According to DFT-PBEsol, Rh4GaAlSn2 [Pmmm, #47] has a Debye temperature (elastic) of 327.3 K. According to hybrid DFT (HSE06), copper germanium selenide [P31m, #157] (remark: doubtful: it includes the strain energy of another functional's geometry) has a ΔEf of -0.24 eV per atom. Experiment gives Cu2GeSe3 (Cc) a formation enthalpy of -170 kJ/mol (at 298 K, by electromotive force measurements). At the DFT-PBEsol level, Al3BAs4 [Amm2] shows an atomic volume of 20.4 Å3/atom. According to r2SCAN+rVV10, TiMo3Se2Te6 [P3m1, #156] (-1% uniaxial strain along [1-100]) has a softest optical mode frequency at q = 0 (negative if unstable) of 14.32 1/cm. At the PET-MAD-S 1.6 (machine-learned potential) level, Zr3MoCN3 [Amm2, #38] shows a K0 of 227 GPa. According to HISS, ZrSc [Pbcm] (2 + 2 superlattice) has a calculated band gap Eg of 0.00 eV. According to MACE-MPA-0 (machine-learned potential), HfZrGe [P4/nmm, #129] has a softest optical mode frequency at q = 0 (negative if unstable) of 79.74 1/cm. At the hybrid DFT (HSE06) level, RbNbS3 [Amm2, #38] (on the lattice of KNbS3) shows a calculated direct band gap of 1.560 eV. According to DFT-PBEsol, PdAgN2 [R-3m] (remark: doubtful) has an e-ph resistivity at room temperature (I ∥ ab) of 118.6 μΩ·cm, a ρph(300 K) along c of 139.7 μΩ·cm, an electron-phonon coupling constant λ of 1.834 and an electron MFP at room temperature of 0.876 nm. At the DFT (r2SCAN) level, Rb2AuAgSe2 [C2/m, #12] (remark: without LO-TO splitting) shows a highest phonon wavenumber at q = 0 (without LO–TO splitting) of 255 1/cm. According to DFT (LDA), HgZn5S4Te2 [R3] (+4.5% shear strain between [11-20] and [0001]) has a calculated direct band gap of 0.422 eV. At the rMGGAC level, GaAl3As3Sb [P3m1, #156] (remark: doubtful: the run may have ended in a false, metastable or unconverged electronic or spin state) shows an effective mass of electrons of 0.21 m0. At the DFT (LDA) level, Mg3HgZn2S2Se4 [P1, #1] shows a ΔEf of -0.93 eV per atom. According to DFT (r2SCAN), La3GaO [Pm-3m, #221] has an electronic DOS in a window of about ±0.2 eV centered on the Fermi energy of 0.571 states/eV per atom, a Voigt–Reuss–Hill shear modulus of 39.24 GPa, a Young's modulus (Voigt–Reuss–Hill average) of 99.77 GPa, a C11 of 139.1 GPa, a C12 of 39.50 GPa and a C44 of 33.44 GPa. According to RPA@r2SCAN, B2 titanium aluminide has a ΔEf of -0.26 eV per atom. Measurements on TiAl (P4/mmm) find a formation enthalpy of -75 kJ/mol (298 K). At the DFT (LDA) level, ScAsO4 [I41/a] shows an atomic volume of 9.9 Å3/atom. According to DFT (r2SCAN), Y2SSeH2 [P-3m1] has a softest optical mode frequency at q = 0 (negative if unstable) of 124.1 1/cm, an average high-frequency dielectric constant of 7.292, an orientationally averaged refractive index in the long-wavelength limit of 2.700 and a birefringence (ne − no) of -0.070. At the mBEEF level, Tl2PdHgBr6 [C2/m, #12] (remark: doubtful) shows an effective mass of electrons of 1.60 m0. According to DFT (r2SCAN), TiSiC2 [P3m1] has an atomic volume of 11.7 Å3/atom. At the r2SCANh+SOC level, SrCa3Te2S2 [Cmmm] (+1.5% biaxial strain in the (001) plane) shows a calculated band gap Eg of 2.64 eV. According to DFT-PBEsol, KMg4P3 [P4/mmm, #123] (remark: without LO-TO splitting) has a highest phonon wavenumber at q = 0 (without LO–TO splitting) of 358 1/cm. According to PET-OMat-S (machine-learned potential), TiVN [P4/nmm, #129] (remark: without LO-TO splitting) has a highest phonon wavenumber at q = 0 (without LO–TO splitting) of 615 1/cm. According to DFT (r2SCAN), InGaS2 [Pmn21, #31] (-1.6% uniaxial strain along [010]) (remark: without LO-TO splitting) has a highest phonon wavenumber at q = 0 (without LO–TO splitting) of 377 1/cm. At the HSE12s level, SrInClBr2 [P21/m, #11] (+2.4% biaxial strain in the (001) plane) shows a calculated band gap Eg of 3.68 eV. At the Stillinger-Weber (force field) level, Cd3HgTe4 [Amm2, #38] shows a maximum phonon frequency at Γ (simulation cell) of 222.9 1/cm and a mixing enthalpy with respect to P42/mnm CdTe and P42/mnm HgTe of -0.339 meV per atom. According to B3LYP+SOC, BeCdZn2S4 [I-42m, #121] has a softest optical mode frequency at q = 0 (negative if unstable) of 86.39 1/cm. According to DFT (r2SCAN), V3Fe [Pm-3n, #223] (-2.25% biaxial strain in the (001) plane) has an atomic volume of 11.9 Å3/atom. According to DFT-PBEsol, MgHg3S4 [P3m1, #156] has a Voigt–Reuss–Hill shear modulus of 15.85 GPa, a Young's modulus (Voigt–Reuss–Hill average) of 43.65 GPa, a C11 of 82.24 GPa, a C12 of 52.16 GPa, a C13 of 43.13 GPa and a C33 of 90.11 GPa. According to hybrid DFT (HSE06), YCu4Zn2 [I4/mmm, #139] has a calculated band gap Eg of 0.00 eV. At the B1WC level, KGaTe2 [I-42d, #122] shows an atomic volume of 35.1 Å3/atom. At the DFT (r2SCAN) level, B19 TiPd shows an atomic volume of 15.4 Å3/atom. In experiments on TiPd (Pm-3m), the volume is 16.08 Å³/atom (diffraction). At the DFT-PBEsol level, VRu2 [Immm, #71] (remark: without LO-TO splitting) shows a highest phonon wavenumber at q = 0 (without LO–TO splitting) of 237 1/cm.